Simulation summary

Crystal	Space group	Case	measured	Theory	Remark	Result
Al₅Cu₃Ag₂	Cm	(100) in-plane biaxial strain of -2.4%	-	r²SCAN	doubtful	strain energy per atom 11.86 meV/atom
Al₅PtCo₄	P4/mmm	-	-	MACE-MPA-0 (machine-learned potential)	-	ΔHf -0.67 eV per atom
Cd3ZnSe2Te2	R3m	-	-	GGA-PBEsol	doubtful: the gap is so narrow that the bands may be inverted	me* 0.04 m0
Nb₂Si₅C₄Ge₃	R3m	P = 1 GPa	-	r²SCAN	-	average volume per atom 14.5 Å^3/atom
PbNi₃Ca₈	Pm	-	-	GGA-PBEsol	-	calculated bandgap 0.00 eV
Zn₄CdSe₂Te₃	C2/m	P = 1.5 GPa	-	GGA-PBEsol	-	D(E) averaged from about 0.2 eV below to about 0.2 eV above EF 0.324 states/eV per atom
Be₃Hg₂Se₃Te₂	Cm	under uniaxial strain of +2% in the [010] direction	-	HSE	-	average volume per atom 23.7 Å^3/atom
Zn₂PbCs₂S₄	C2/m	-	-	SevenNet-l3i5 (machine-learned potential)	-	average volume per atom 29.2 Å^3/atom
Ru₃NbTa₂	P4/mmm	-	-	LDA	-	D(E) averaged from about 0.2 eV below to about 0.2 eV above EF 0.724 states/eV per atom
Al₂In₃PSb₄	Cm	under +1.5% shear between [010] and [001]	-	HSE	-	calculated minimum direct energy gap 0.823 eV; strain energy per atom 0.552 meV/atom; τ 0.388 GPa
CsCl-type AlRe	-	lattice parameters set to MnAl values	-	GGA-PBEsol	-	B0 390 GPa
Nb2PtSi2	Immm	-	-	PET-OMat-S (machine-learned potential)	-	ΔHf -0.72 eV per atom
NbRu3	P63/mmc	-	-	HISS+SOC	-	average volume per atom 14.1 Å^3/atom
L12 GaFe₃	-	ε = +1.5% along [111], all other strain components zero	unstrained GaFe3 (Fm-3m): ordered moment 2.5 μB (for Fe)	r²SCAN	-	D(E) averaged from about 0.2 eV below to about 0.2 eV above EF 0.425 states/eV per atom; mean magnitude of the group velocity on the Fermi surface 3.560 10⁵ m/s; spin polarisation near the Fermi level -35.79 %; largest local magnetic moment (spin contribution) 2.594 Bohr magnetons; strain energy per atom 2.409 meV/atom; applied uniaxial stress (σ > 0 for tension) 4.745 GPa
CuAg5As2S8	C2	at 1 GPa	-	HSE	-	longest center-to-vertex distance in the As coordination polyhedron 2.206 Å; volume strain εV -1.741 %
In₂B₃N₅	I-4m2	P = 2 GPa	-	TASK	doubtful	hole effective mass (harmonic mean over directions) 0.528 m0